Crystal	Symmetry	Method	Result	experiment
MnTiO3-II	-	HSE06	bulk modulus in HSE06 168 GPa; shear modulus in HSE06 72 GPa; Young's modulus in HSE06 190 GPa	bulk modulus = 158 GPa (LiNbO3 structure (MnTiO3-II), single crystal, isothermal, K' assumed 4, diamond anvil cell XRD)
Cd4ZnSe5	Cmc2_1	HSE06+D3	bulk modulus in HSE06 59 GPa; shear modulus in HSE06 17 GPa; Young's modulus in HSE06 47 GPa; mean sound speed 1.947 km/s; shear modulus of the softest plane and direction 14.4 GPa	-
PbTi(BO3)2	R-3	HSE06	bulk modulus in HSE06 121 GPa; shear modulus in HSE06 54 GPa; Young's modulus in HSE06 141 GPa	-
PbTi2O6	P-31m	HSE06	bulk modulus in HSE06 196 GPa; shear modulus in HSE06 90 GPa; Young's modulus in HSE06 234 GPa	-
chalcopyrite ZnSiP2	I-42d	HSE06	bulk modulus in HSE06 92.2 GPa; shear modulus in HSE06 58 GPa; Young's modulus in HSE06 143 GPa	bulk modulus = 97.5 GPa (powder)
chalcopyrite CuGaTe2	I-42d	HSE06+D3	bulk modulus in HSE06 61 GPa; shear modulus in HSE06 28 GPa; Young's modulus in HSE06 73 GPa; mean sound speed 2.387 km/s; shear modulus of the softest plane and direction 17.6 GPa	bulk modulus = 51.5 GPa (from speeds of sound), Young's modulus = 60.4 GPa (chalcopyrite, ultrasound), mean speed of sound = 2.312 km/s (Debye average of the speeds of sound)
BaZnF4	Cmc21	HSE06	bulk modulus in HSE06 60.8 GPa; shear modulus in HSE06 26 GPa; Young's modulus in HSE06 67 GPa	-
BaZr(BO3)2	R-3c	HSE06	bulk modulus in HSE06 96 GPa; shear modulus in HSE06 37 GPa; Young's modulus in HSE06 97 GPa	-
Fe2WO6	P4_2/mnm	HSE06	bulk modulus in HSE06 215 GPa; shear modulus in HSE06 105 GPa; Young's modulus in HSE06 271 GPa	-
SrIn2P2	P6_3/mmc	HSE06	bulk modulus in HSE06 57 GPa; shear modulus in HSE06 38 GPa; Young's modulus in HSE06 94 GPa	-
defect chalcopyrite CdGa2Te4	I-4	HSE06+D3	bulk modulus in HSE06 36 GPa; shear modulus in HSE06 20 GPa; Young's modulus in HSE06 51 GPa; mean sound speed 2.048 km/s; shear modulus of the softest plane and direction 10.7 GPa	-
KTm2Cu3Se5	Cmcm	HSE06	bulk modulus in HSE06 47 GPa; shear modulus in HSE06 28 GPa; Young's modulus in HSE06 71 GPa	-
La2RhSi3	P6/mmm	HSE06	bulk modulus in HSE06 102 GPa; shear modulus in HSE06 65 GPa; Young's modulus in HSE06 160 GPa	-
HfTa2B4	Immm	HSE06	bulk modulus in HSE06 290 GPa; shear modulus in HSE06 246 GPa; Young's modulus in HSE06 575 GPa	-
cubic GeTe	Fm-3m	HSE06	bulk modulus in HSE06 55 GPa; shear modulus in HSE06 48 GPa; Young's modulus in HSE06 111 GPa	GeTe (R3m): bulk modulus = 49.9 GPa, shear modulus = 20 GPa (resonant ultrasound spectroscopy at room temperature), Young's modulus = 50.9 GPa (resonant ultrasound spectroscopy at room temperature)
perovskite NdScO3	-	HSE06	bulk modulus in HSE06 174 GPa; shear modulus in HSE06 90 GPa; Young's modulus in HSE06 229 GPa	-
Rb6Na2MnW6O24·12H2O	R-3m	HSE06	bulk modulus in HSE06 33 GPa; shear modulus in HSE06 12 GPa; Young's modulus in HSE06 33 GPa	-
CuGa2AsTe2	I-4m2	HSE06	bulk modulus in HSE06 58.4 GPa; shear modulus in HSE06 32 GPa; Young's modulus in HSE06 81 GPa	-
Mg3HgTe4	P-43m	HSE06	bulk modulus in HSE06 38 GPa; shear modulus in HSE06 14 GPa; Young's modulus in HSE06 37 GPa	-
CdZnTe2	P-4m2	HSE06+D3	bulk modulus in HSE06 50 GPa; shear modulus in HSE06 18 GPa; Young's modulus in HSE06 49 GPa; mean sound speed 1.98 km/s; shear modulus of the softest plane and direction 11.3 GPa	-
Hf2GaSi	Amm2	HSE06	bulk modulus in HSE06 145 GPa; shear modulus in HSE06 91.2 GPa; Young's modulus in HSE06 226 GPa	-
Hg2CdS3	Cc	HSE06	bulk modulus in HSE06 59.3 GPa; shear modulus in HSE06 18 GPa; Young's modulus in HSE06 50 GPa	-
rock salt SrO	Fm-3m	HSE06	bulk modulus in HSE06 92.6 GPa; shear modulus in HSE06 59 GPa; Young's modulus in HSE06 147 GPa	bulk modulus = 86.7 GPa (rocksalt), shear modulus = 59 GPa (cubic, 293 K, polycrystal average from single-crystal data), Young's modulus = 142.3 GPa (300 K, Hill average of single-crystal elastic constants)
Cu2Ga2Te3Se	C2	HSE06+D3	bulk modulus in HSE06 64 GPa; shear modulus in HSE06 29 GPa; Young's modulus in HSE06 75 GPa; mean sound speed 2.437 km/s; shear modulus of the softest plane and direction 17.8 GPa	-